DFT results

compound & symmetry & case & experiment & method & result \\
\hline
CsLiAg2Te2 & P-3m1 & - & - & DD-r²SCANH & theoretical minimum direct band gap 1.698 eV \\
V5Al & Cmmm & under 15 GPa pressure & - & rMS-RPBEl & average DOS within approximately ±0.2 eV of the Fermi level 0.988 states/eV per atom \\
BeZnSe2 & I-42d & - & - & r2SCAN & lowest zone-center optical phonon frequency (negative if imaginary) 90.43 cm-1; average lattice thermal conductivity at 300 K 16.95 W m⁻¹ K⁻¹; phonon thermal conductivity κph in the plane normal to c at 300 K 17.00 W m⁻¹ K⁻¹; c-axis κ_lat at 300 K 16.84 W m⁻¹ K⁻¹; direction-averaged lattice contribution to the thermal conductivity at 300 K with every element isotopically pure 18.15 W m⁻¹ K⁻¹ \\
V6Mo3ZnRu2 & Immm & - & - & PBEsol & enthalpy of formation -0.17 eV atom⁻¹ \\
Zr2Au3In2 & R-3m & - & - & PBEsol & theoretical bandgap 0.00 eV \\
IrCo2Al3 & P4/mmm & - & - & PBEsol & magnetic moment per atom 0.04 Bohr magnetons per atom \\
AuCuF6 & R-3 & - & - & PET-MAD-S 1.6 (machine-learned potential) & lowest zone-center optical phonon frequency (negative if imaginary) 90.92 cm-1 \\
AuGaSe2 & C2 & - & - & evGW0@PBEsol & theoretical minimum direct band gap 2.567 eV \\
Ca4Bi2O & I4/mmm & - & - & vdW-DF3-opt1 & atomic volume 25.6 A^3/atom \\
B19 WIr & - & -0.8% isotropic strain within the (001) plane & unstrained WIr (Pmma): volume 14.78 Å³/atom (diffraction) & r2SCAN & atomic volume 14.7 A^3/atom \\
CsZnSb & P-6m2 & - & - & PET-OMat-S+D3(BJ) (machine-learned potential) & atomic volume 35.8 A^3/atom \\
LaPdAuAg & R3m & - & - & r2SCAN & atomic volume 22.3 A^3/atom \\